Calculated properties

Formula; Space group; Method; Atomic volume [Å³ per atom]; observed
inverse perovskite Sr3GeO; #62; PBE0; 25.8; volume = 25.73 Å³/atom (diffraction)
Y5Ge2Te2; Cmce; r2SCAN+rVV10; 26.0; -
B2 YCd; Pm-3m; DFT-r2SCAN; 26.1; volume = 25.72 Å³/atom (diffraction)
TlCuZrTe3; #63; DFT-HSE06; 28.8; -
Sr2CaMoO6; P21/c; DFT-r2SCAN; 13.8; volume = 13.79 Å³/atom (diffraction)
Cu3In3O8; #14; r2SCAN+rVV10; 12.0; -
NaLi2ErI6; #5; r2SCAN+rVV10; 34.4; -
Cs2MgH4; #62; r2SCAN+rVV10; 22.5; volume = 23.59 Å³/atom (diffraction)